Within PET-MAD-S 1.6 (machine-learned potential), hexagonal LiCl in P6₃mc, #186 (under +3% shear between [0001] and [112̄0]) (remark: without LO-TO splitting) is found to have a highest zone-center phonon frequency of 372 cm-1. Measurements on LiCl (Fm-3m) find a highest zone-centre phonon of 201 cm⁻¹ (film, far-infrared transmission).

Within PET-MAD-S 1.6 (machine-learned potential), hexagonal KSr₂AsBr₂ in P6̄m2, #187 (remark: without LO-TO splitting) is found to have a highest zone-center phonon frequency of 192 cm-1.

Within PBEsol, trigonal TaSiC₂ in P3m1, #156 (remark: without LO-TO splitting) is found to have a highest zone-center phonon frequency of 820 cm-1.

HgCdSSe in Pmm2 was studied in LDA (remark: without LO-TO splitting), where its highest zone-center phonon frequency equals 260 cm-1.